C₂MoN₂Zr₃ (P6̄m2, no. 187) / r2SCAN+D3(BJ)-ATM / volume: 11.7 Å³/atom
CuPt-ordered InAlP2 (R3m), at 3 GPa / BEEF-vdW / volume: 22.7 Å³/atom
AgAl₄Cu₂ (Cmmm, no. 65) / HSE06 hybrid DFT / volume: 15.5 Å³/atom
4H-silver, -2% biaxial strain in the (0001) plane / EAM (force field) / volume: 16.7 Å³/atom; vs observed: unstrained Ag (P63/mmc): volume = 18.04 Å³/atom (diffraction)
Al₇Co (Fm3̄m, no. 225) / r2SCAN meta-GGA / volume: 14.6 Å³/atom
BrTeY (P4/nmm, no. 129) / vdW-DF-C09 / volume: 26.9 Å³/atom
AgAuCu₂ (P2/m, no. 10) / DFT-LDA / volume: 13.9 Å³/atom
AsMn₅ (Cmmm, no. 65) / DFT (PBEsol) (remark: doubtful) / volume: 11.2 Å³/atom
Br₄Li₂Pb (C2/m, no. 12) / PET-MAD-S 1.6 (machine-learned potential) / volume: 30.5 Å³/atom
CuAl5 (Pmmm) / PET-OMAD-S (machine-learned potential) / volume: 15.2 Å³/atom
β-Sn (I41/amd) / r2SCAN+D3(BJ)-ATM / volume: 27.1 Å³/atom; vs observed: volume = 27.06 Å³/atom (298 K, diffraction)
AlCuZr (Imma, no. 74) / DFT (PBEsol) / volume: 15.9 Å³/atom